DFT results

BiSc<sub>3</sub>Se<sub>2</sub>Te<sub>3</sub>S, sheet by PBEsol0 (remark: doubtful) => ionization energy 6.84 eV
wurtzite gallium nitride(10-10) surface (#186), 5.6 Å film by PW91 => ionization energy 5.80 eV; vs experiment: GaN (P63mc): ionisation energy = 7.5 eV (p-type; sum of electron affinity and band gap)
BiSbSe<sub>3</sub>, sheet by BLYP+D3 => ionization energy 5.41 eV
tetragonal AgPb<sub>4</sub>O<sub>4</sub>Cl (#85), sheet, 2 layers by LDA => ionization energy 5.64 eV
NbSeSI2, sheet by PBEsol => ionization energy 5.16 eV
CsGaS<sub>2</sub>-mC16(001) surface, 13.8 Å film by PBE => ionization energy 5.24 eV
tetragonal LiBaGaP<sub>2</sub>(100) surface (#119), 7.9 Å film by r²SCAN => ionization energy 3.92 eV
cadmoselite (cadmium selenide), (10-10) surface plane, 7.6 Å film by WC => ionization energy 5.79 eV; vs experiment: CdSe (P63mc): ionisation energy = 6.62 eV (photoemission)
tetragonal SrTiO3 (I4/mcm), (100) surface, 11.1 Å film by HSE03 => ionization energy 7.04 eV; vs experiment: SrTiO3 (cubic perovskite, Pm-3m): ionisation energy = 7.5 eV ((001) face, photoelectron spectroscopy)
GeBiSbTe4 (R3m), sheet, 1 layer by r²SCAN (remark: doubtful) => ionization energy 5.34 eV
α-quartz silica(0001) surface, 16.3 Å film by PBEsol => ionization energy 8.38 eV; vs experiment: SiO2 (amorphous): ionisation energy = 9.4 eV
hexagonal HfSTe (#186), sheet, 2 layers by r²SCAN (remark: doubtful) => ionization energy 5.46 eV
zincblende SiGe(110) surface, 4.0 Å film, hydrogen-capped by PW91 => ionization energy 4.99 eV
N-melilite (Y<sub>2</sub>Si<sub>3</sub>N<sub>4</sub>O<sub>3</sub>), (100) surface plane, 7.6 Å film by PBE => ionization energy 4.40 eV
orthorhombic Cd<sub>4</sub>HgTe<sub>5</sub>(100) surface (#44), 4.6 Å film by r²SCAN => ionization energy 5.49 eV
orthorhombic antimony selenide (Sb<sub>2</sub>Se<sub>3</sub>) (#62), sheet, 1 layer by LDA => ionization energy 5.43 eV; vs experiment: Sb2Se3 (orthorhombic, Pbnm setting, Pnma): ionisation energy = 5.13 eV ((100) face, XPS valence band edge and secondary electron cut-off)
I-copper tungsten sulfide, sheet, 1 layer by PBE+D3(BJ) => ionization energy 5.66 eV
monoclinic ZrTiSeS<sub>5</sub> (#6), sheet, 2 layers by vdW-DF-cx (remark: doubtful) => ionization energy 5.81 eV
tetragonal KNa<sub>2</sub>AsO<sub>4</sub>(100) surface (#121), 14.3 Å film by r2SCAN+D3(BJ)-ATM => ionization energy 6.55 eV
cubic magnesium silicide (Mg<sub>2</sub>Si) (#225), (110) surface plane, 4.5 Å film by PBE+D3(BJ) => ionization energy 3.74 eV
Ga2PAs (P3m1), (11-20) surface, 9.8 Å film by PBEsol => ionization energy 5.26 eV
3C-gallium phosphide(110) surface, 11.7 Å film by r2SCAN+rVV10 => ionization energy 5.57 eV; vs experiment: ionisation energy = 6.01 eV ((110) face)
Rh2O3(II)-type indium oxide(010) surface, 8.3 Å film by r2SCAN+D3(BJ)-ATM => ionization energy 6.54 eV; vs experiment: In2O3 (Ia-3): ionisation energy = 8.15 eV
rhombohedral GaAlO<sub>3</sub>(11-20) surface (#161), 9.8 Å film by PBEsol => ionization energy 7.11 eV
orthorhombic MgCdSe<sub>2</sub>(100) surface (#31), 8.5 Å film by PBEsol+D3(BJ) => ionization energy 6.09 eV
monoclinic Sn<sub>3</sub>PtSe<sub>8</sub> (#12), sheet, 2 layers by HSE06@PBE => ionization energy 6.16 eV
orthorhombic Hg<sub>2</sub>ZnTeS<sub>2</sub>(100) surface (#44), 4.3 Å film by r²SCAN => ionization energy 5.69 eV
AlTaO4 (C2/c), (010) surface, 15.0 Å film by HSE06@PBE => ionization energy 8.22 eV
tetragonal Na<sub>4</sub>MgTe<sub>2</sub>Cl<sub>2</sub>(100) surface (#139), 11.8 Å film by HSEsol => ionization energy 4.84 eV
Mg3Zn2HgO6 (C2), (100) surface, 4.9 Å film by PBEsol => ionization energy 5.76 eV
ScSbSeTe2, sheet by r²SCAN (remark: doubtful) => ionization energy 5.33 eV
monoclinic Ge<sub>2</sub>SiN<sub>4</sub>(010) surface (#11), 7.6 Å film by PBEsol => ionization energy 5.94 eV